Simulation summary

In the lab, Bi2MnTe4 (R-3m) shows a = 4.331, c = 40.915 Å (powder X-ray diffraction refinement). With r²SCAN0, we obtain for rhombohedral manganese bismuth telluride (Bi₂MnTe₄) (R3̄m) an a-axis lattice constant of 4.332 Å and a cell length c of 42.663 Å.
When CuCl (F-43m) is measured, a = 5.417 Å (zincblende). Calculations on zinc blende cuprous chloride with r²SCAN+D4 yield an a-axis lattice constant of 5.331 Å.
Measurements on Ca3Ga3TaSi2O14 (P321) find a = 8.11, c = 4.983 Å (single crystal, single-crystal X-ray diffraction). Calculations on Ca3Ga3TaSi2O14 (P321) with DFT (LDA) yield an a-axis lattice constant of 7.982 Å and a cell length c of 4.920 Å.
When SnGeS3 (P21/c) is measured, b = 10.22, c = 6.873 Å (on the paper's own axes). With optB86b-vdW, we obtain for monoclinic SnGeS₃ (P2₁/c) an a-axis lattice constant of 7.238 Å, a lattice parameter b of 10.091 Å, a cell length c of 6.892 Å and a unit-cell angle β of 105.11 °.
Calculations on TeCl4 (C2/c) with optB86b-vdW yield an a-axis lattice constant of 16.784 Å, a lattice parameter b of 10.454 Å, a cell length c of 14.981 Å and a unit-cell angle β of 116.75 °.
When CoF2 (P42/mnm) is measured, a = 4.7, c = 3.18 Å (rutile). With revPBE, we obtain for tetragonal cobalt difluoride (CoF₂) (P4₂/mnm) an a-axis lattice constant of 4.809 Å and a cell length c of 3.240 Å.
Experiment gives Li2WO4 (R-3) a = 14.376, c = 9.616 Å (powder X-ray diffraction). Calculations on phenacite-type lithium tungsten oxide with PBE0 yield an a-axis lattice constant of 14.401 Å and a cell length c of 9.592 Å.
When NaGe3P3 (Pmc21) is measured, a = 3.628, b = 8.407, c = 10.332 Å (93 K, diffraction, on the paper's own axes). Calculations on NaGe3P3 (Pmc21) with DFT (PBE) yield an a-axis lattice constant of 3.661 Å, a lattice parameter b of 8.511 Å and a cell length c of 10.528 Å.
In the lab, Li2CO3 (C2/c) shows a = 8.345, b = 4.975, c = 6.16 Å (4 K, neutron powder diffraction, on the paper's own axes). Calculations on zabuyelite (dilithium carbonate) (C2/c) with AM05 yield an a-axis lattice constant of 8.339 Å, a lattice parameter b of 5.000 Å, a cell length c of 6.294 Å and a unit-cell angle β of 113.92 °.
Experiment gives LaTe (Fm-3m) a = 6.429 Å (NaCl type). Calculations on rock salt lanthanum monotelluride (Fm3̄m) with DFT (PBEsol) yield an a-axis lattice constant of 6.390 Å.
Measurements on YF3 (Pnma) find a = 6.353, b = 6.85, c = 4.393 Å (diffraction, on the paper's own axes). With rev-vdW-DF2, we obtain for β-yttrium trifluoride an a-axis lattice constant of 6.362 Å, a lattice parameter b of 6.886 Å and a cell length c of 4.410 Å.
Experiment gives HfCoSb (F-43m) a = 6.04 Å. Calculations on half-Heusler HfCoSb (F4̄3m) with rev-vdW-DF2 yield an a-axis lattice constant of 6.032 Å.
With DFT (r2SCAN), we obtain for orthorhombic LaRh (Cmcm) an a-axis lattice constant of 3.978 Å, a lattice parameter b of 11.490 Å and a cell length c of 4.151 Å.
As measured, YSb (Fm-3m) has a = 6.165 Å (NaCl type). With r²SCAN+rVV10, we obtain for rock salt yttrium monoantimonide an a-axis lattice constant of 6.184 Å.
Experiment gives SbSBr (Pnma) a = 8.2, b = 3.95, c = 9.7 Å (diffraction, on the paper's own axes). With AM05, we obtain for orthorhombic antimony sulfide bromide (SbSBr) (Pnma) (remark: it relaxed far from the starting structure) an a-axis lattice constant of 8.271 Å, a lattice parameter b of 3.920 Å and a cell length c of 11.027 Å.
Experimentally, Fe3Al (Fm-3m) has a = 5.78 Å (face-centred cubic). With RPBE, we obtain for Fe3Al (Fm-3m) an a-axis lattice constant of 5.803 Å.
In experiments on SnSe2 (P-3m1), a = 3.81, c = 6.14 Å (single crystal). Calculations on 1T-SnSe2 (P-3m1) with DFT (PBE) yield an a-axis lattice constant of 3.872 Å and a cell length c of 7.015 Å.
Experimentally, Ba2YInTe5 (Cmc21) has a = 4.514, b = 20.087, c = 14.093 Å (153 K, X-ray diffraction, on the paper's own axes). With PBE0, we obtain for Ba2YInTe5 (Cmc21) an a-axis lattice constant of 4.550 Å, a lattice parameter b of 20.423 Å and a cell length c of 14.296 Å.
As measured, MoSe2 (P63/mmc) has a = 3.288 Å (2H). With DFT (PBE), we obtain for 2H-MoSe2 (P63/mmc) an a-axis lattice constant of 3.321 Å and a cell length c of 15.143 Å.
With revPBE+D3, we obtain for monoclinic K₃Nb₂AsSe₁₁ (Cc) an a-axis lattice constant of 14.711 Å, a lattice parameter b of 12.583 Å, a cell length c of 9.760 Å and a unit-cell angle β of 100.23 °.
Experimentally, SbSI (Pnma) has a = 8.49, b = 4.16, c = 10.1 Å (diffraction, on the paper's own axes). With rVV10, we obtain for paraelectric antimony sulfide iodide an a-axis lattice constant of 8.650 Å, a lattice parameter b of 4.150 Å and a cell length c of 10.388 Å.
In the lab, BeSiN2 (Pna21) shows a = 2.869, c = 4.668 Å (mean value; basic cell, superstructure ignored, on the paper's own axes). With revPBE+D3, we obtain for orthorhombic beryllium silicon nitride (Pna2₁) an a-axis lattice constant of 4.944 Å, a lattice parameter b of 5.704 Å and a cell length c of 4.645 Å.
In experiments on BaFe2Se3 (Pnma), a = 11.932, b = 5.437, c = 9.165 Å (300 K, neutron powder diffraction, on the paper's own axes). Calculations on orthorhombic BaFe₂Se₃ (Pnma) with HSE06+D3 yield an a-axis lattice constant of 11.933 Å, a lattice parameter b of 5.375 Å and a cell length c of 9.065 Å.
In experiments on Nd3Ga3Ge2O10S3 (P-62c), a = 10.016, c = 7.337 Å (hexagonal, single crystal). With DFT (PBE), we obtain for hexagonal Nd₃Ga₃Ge₂O₁₀S₃ (P6̄2c) an a-axis lattice constant of 10.170 Å and a cell length c of 7.407 Å.